Computed values

When mercury gallium selenide (HgGa₂Se₂) [R3̄m, no. 166] is calculated with DFT-HSE06, the a-axis lattice constant is 3.779 Å, the c is 36.26 Å, the density is 5.531 g/cm^3 and the mean NN distance is 2.722 Å.
When wurtzite-stannite Cu₂ZnSnS₄ is calculated with PET-MAD-S 1.6+D3(BJ) (machine-learned potential), the atomic volume is 19.5 Å³/atom. As measured, Cu2ZnSnS4 (I-4) has a volume of 20.02 Å³/atom (293 K, diffraction).